PBEsol predicts that double perovskite Sr2AlNbO6 (+2% biaxial strain in the (001) plane) has a strain energy of 9.162 meV atom⁻¹ and an average in-plane stress (tensile positive) of 6.292 GPa.
r2SCAN predicts that Co4N (Pm-3m) has an electronic DOS in a window of about ±0.4 eV centered on the Fermi energy of 0.868 states/eV per atom, a near-EF spin polarization of -79.12 % and a maximum site-projected spin moment of 2.107 Bohr magnetons. Experimentally, Co4N (Pm-3m) has an ordered moment of 1.48 μB (film, for Co, 300 K, XMCD).
PBEsol gives monoclinic Ba2SiS4 (P21/m) (remark: without LO-TO splitting) a maximum zone-center phonon frequency (no LO-TO splitting) of 529 cm⁻¹.
LDA gives trigonal CsCaLaBr6 (P312) (remark: doubtful: it relaxed to a cell whose proportions differ from the given one's by over 8%) an enthalpy of formation of -2.32 eV per atom.
WC gives rhombohedral SnHfO3 (R3m) a calculated minimum direct energy gap of 2.639 eV.
PET-OMAD-S (machine-learned potential) predicts that TaC (Cmcm) (on the lattice of TaB) has a frequency of the lowest Γ-point optical mode (negative values denote imaginary frequencies) of 57.91 cm⁻¹.
PBEsol+DMFT gives hexagonal FeGe (P6/mmm) (+3% biaxial strain in the (10-10) plane) a largest long-lived d-shell local moment in the paramagnetic state of 1.634 Bohr magnetons and a largest instantaneous d-shell magnetic moment of 2.215 Bohr magnetons.
rVV10 gives monoclinic NbZrS2Te2 (Cm) (remark: without LO-TO splitting) a maximum zone-center phonon frequency (no LO-TO splitting) of 314 cm⁻¹.
HSE06 predicts that orthorhombic MgRuGa (Pmmm) (+1.6% biaxial strain in the (100) plane) has an electronic DOS in a window of about ±0.2 eV centered on the Fermi energy of 0.389 states/eV per atom, a ⟨vF⟩ of 6.493 10⁵ m/s, a strain energy of 5.001 meV atom⁻¹ and an average in-plane stress (tensile positive) of 2.643 GPa.
PBEsol+D3(BJ) gives tetragonal Rb2SeF4Br2 (I4/mmm) an average electronic part of the relative permittivity of 3.151, a n_avg (long-wavelength limit, mean over directions) of 1.775 and a birefringence Δn (ne − no) of 0.614.
PBEsol predicts that hexagonal Ir3Pd3Ge2Si (P-6) has a second-order elastic constant C33 of 252.1 GPa, a second-order elastic constant C44 of 74.68 GPa, a Poisson's ratio (Voigt–Reuss–Hill average) of 0.391, a longitudinal sound velocity vl (polycrystalline) of 4.614 km s⁻¹, a S-wave velocity of the polycrystalline material of 1.955 km s⁻¹ and a ΘD (elastic) of 269.3 K.
HISS gives chalcopyrite CdSiP2 an atomic volume of 21.0 Å³ per atom.
PET-OMat-S+D3(BJ) (machine-learned potential) predicts that triclinic Cd2HgS2Se (P1) has a G_Hill of 19.04 GPa, a VRH-averaged elastic modulus E of 49.19 GPa, an ω_max(Γ) of the simulation cell of 313.9 cm⁻¹, a mixing enthalpy with respect to C2 Hg3S2Se and C2 Cd3S2Se of 11.70 meV atom⁻¹, a Poisson's ratio (Voigt–Reuss–Hill average) of 0.292 and a longitudinal sound velocity vl (polycrystalline) of 3.076 km s⁻¹.
LDA predicts that AgInSnTe4 (I-4) has a frequency of the lowest Γ-point optical mode (negative values denote imaginary frequencies) of 44.31 cm⁻¹.
PBEsol gives tetragonal SrAgSi (I-4m2) (remark: without LO-TO splitting) a maximum zone-center phonon frequency (no LO-TO splitting) of 381 cm⁻¹.
PBEsol predicts that tetragonal NbZrGe2As2 (P4mm) has a K0 of 137 GPa.